Formula, Case, lab value, Theory, Average volume per atom [Å3/atom]
rhombohedral bismuth(III) telluride, pressurized to 6 GPa, Bi2Te3 (R-3m) at ambient pressure: volume = 33.87 Å³/atom (diffraction), r2SCAN+D3(BJ), 30.8